HfZr2Se6 (P-3m1), neutral Zr vacancy, 36-atom cell / DFT (PBE) (remark: doubtful: the moment doesn't fit the electron count, so bands are partly filled on this k-mesh) / total spin moment ms of the cell 1.75 Bohr magnetons / largest single-site spin moment (m_max) 0.326 Bohr magnetons
GaAlP₂ (P4̄m2, no. 115) / SCAN / mean atomic volume 20 A^3/atom
MoWSe₄ (P6̄m2, no. 187), Sb_W, 1/4 substitution / DFT (PBE) / total spin moment ms of the cell 1 Bohr magnetons / largest single-site spin moment (m_max) 0.187 Bohr magnetons
lutetium disilicide (LuSi₂) (P6/mmm, no. 191) / DFT (PBE) / unit-cell parameter a 4.085 angstrom / c-axis lattice parameter 3.782 angstrom / mass per unit volume 7.024 g/cm³ / average nearest-neighbor distance ⟨dNN⟩ 2.580 angstrom / shortest interatomic distance 2.358 angstrom; vs measured: a = 3.745, c = 4.05 Å (AlB2 type); LuSi2 (phase not stated): density 7.8 g/cm³ (X-ray)
Hg₂STe (R3m, no. 160), (112̄0) slab, t_film = 8.8 Å / DFT (PBEsol) / surface energy σ 0.1 J/m^2
Al4PSbAs2 (I-4), neutral As vacancy (site 2 of 2), 32-atom cell, from the pure elements / DFT (PBEsol) / defect formation energy 3.6 eV
SnTiSSe₃, As_S in a sheet, 1/6 substitution / DFT (r2SCAN) / computed energy gap between occupied and unoccupied states 0.000 eV
zinc monoselenide (ZnSe) (P6₄22, no. 181) / DFT (PBE) / unit-cell parameter a 4.011 angstrom / c-axis lattice parameter 9.130 angstrom
SnSi4Ge5 (Cm), neutral Li interstitial, 30-atom cell / GFN1-xTB (tight binding) / computed maximum gap around the Fermi energy 0.321 eV / computed energy gap between occupied and unoccupied states 0.000 eV
HfSSe, nanosheet / DFT-LDA / unit-cell parameter a 3.626 angstrom / lattice constant b 18.83 angstrom / out-of-plane distance between the outermost atoms 3.164 angstrom
Al₂Ti (I4₁/amd, no. 141), (001) slab, t_film = 12.1 Å / DFT-LDA (remark: doubtful: it includes the strain energy of another functional's geometry) / surface energy σ 1.8 J/m^2
Mo₅As₄ (I4/m, no. 87) / DFT (PBEsol) / unit-cell parameter a 9.572 angstrom / c-axis lattice parameter 3.246 angstrom / mass per unit volume 8.704 g/cm³ / average nearest-neighbor distance ⟨dNN⟩ 2.512 angstrom / shortest interatomic distance 2.479 angstrom; vs measured: a = 9.595, c = 3.284 Å (powder, X-ray diffraction)
MgGaAlO₄ (R3m, no. 160), (112̄0) slab, t_film = 6.3 Å / BLYP / E_vac − E_CBM 3.4 eV
In3N2As (Imm2), (100) surface, 5.6 Å film / DFT (PBEsol) / E_vac − E_CBM 4.5 eV
Al₂PSb (P3m1, no. 156) / DFT (PBEsol) / mean atomic volume 25 A^3/atom
Nb3B2 (P4/mbm) / DFT (PBEsol) / DOS within ~0.2 eV of EF 0.289 states/eV per atom